DFT (PBE) run on B2 CuSc, constrained to the ScPt lattice finished: density of electronic states g(E) within roughly 0.2 eV on either side of the Fermi level = 0.689 states/eV per atom
DFT (PBEsol) run on hexagonal N3Nb2Ti (P-6m2, No. 187) finished: frequency of the lowest Γ-point optical mode (negative values denote imaginary frequencies) = 166.4 1/cm, e-ph resistivity at room temperature (I ∥ ab) = 24.94 μΩ-cm, electron-phonon coupling constant λ = 0.266, mean free path l_e of conduction electrons at room temperature = 7.570 nm
SevenNet-0 (machine-learned potential) run on hexagonal SeV (P63/mmc, No. 194) (remark: not the ground state) finished: formation energy from the elements = -0.51 eV atom⁻¹
DFT-LDA run on NiAs-type AsCo finished: V/N = 13.0 Å3/atom [experimental value: AsCo (Cmcm): volume 13.43 Å³/atom (diffraction)]
DFT (PBEsol) run on hexagonal LiO (P63/mmc, No. 194), +3% (11-20) biaxial strain finished: V/N = 8.4 Å3/atom [experimental value: unstrained LiO (P63/mmc): volume 8.47 Å³/atom (diffraction)]
r2SCAN meta-GGA run on tetragonal ordered Zr0.5Ti0.5N (P4/mmm, No. 123), superlattice period 1 + 1 finished: intrinsic resistivity at 300 K = 26.0 μΩ-cm
DFT (PBEsol) run on tetragonal CN2VZr2 (I4mm, No. 107) (remark: doubtful) finished: V/N = 11.1 Å3/atom
optB88-vdW run on cubic CdF2, constrained to the HgF2 lattice finished: Hill shear modulus = 24.10 GPa, VRH Young's modulus = 64.96 GPa, elastic stiffness c11 = 138.2 GPa, elastic stiffness c12 = 37.78 GPa, elastic stiffness c44 = 14.01 GPa [experimental value: unstrained CdF2 (Fm-3m): C44 21.8 GPa; unstrained CdF2 (fluorite, Fm-3m): shear modulus 32.62 GPa (295 K, Hill average of single-crystal constants, ultrasonic pulse), C11 184 GPa (single crystal, 295 K), C12 66.74 GPa (single crystal, 300 K, ultrasonic)]
r2SCAN meta-GGA run on rock-salt CdS finished: computed bandgap energy = 0.59 eV [experimental value: CdS (phase not stated): band gap 2.43 eV (298 K, direct, bulk value)]
PET-MAD-S 1.6 (machine-learned potential) run on cubic C (Fd-3m, No. 227), +1% (001) biaxial strain finished: V/N = 5.7 Å3/atom [experimental value: unstrained C (Fd-3m): volume 5.67 Å³/atom (283 K, diffraction)]
PET-OMat-S (machine-learned potential) run on cubic AlP, -0.5% (001) biaxial strain finished: isotropic average of the lattice thermal conductivity tensor at room temperature = 89.15 W/(m·K), κ_L perpendicular to c at room temperature = 87.89 W/(m·K), lattice contribution to the c-axis thermal conductivity at room temperature = 91.68 W/(m·K), Tr(κ_L)/3 at room temperature with zero isotopic mass variance = 89.15 W/(m·K) [experimental value: unstrained AlP (F-43m): thermal conductivity 0.9 W/(cm K), or 90 W/(m K) (300 K); unstrained AlP (cubic, F-43m): thermal conductivity 92 W/(m K); unstrained AlP (sphalerite, F-43m): thermal conductivity 92 W/(m K) (300 K)]
DFT (PBEsol) run on hexagonal CW (P-6m2, No. 187), +1.2% strain applied along the [0001] axis finished: V/N = 10.4 Å3/atom [experimental value: unstrained CW (P-6m2): volume 10.38 Å³/atom (300 K, diffraction)]